First-principles data

Crystal & Symmetry & Case & Theory & Mean atomic volume [A^3/atom] & experiment \\
\hline
monoclinic ordered SnS$_{0.5}$Te$_{0.5}$ & Cm, #8 & -2% uniaxial strain along [100] & PW91 & 28.9 & - \\
face-centered cubic rhodium & - & - & CHGNet 0.3.0 (machine-learned potential) & 14.2 & volume = 13.75 Å³/atom (diffraction) \\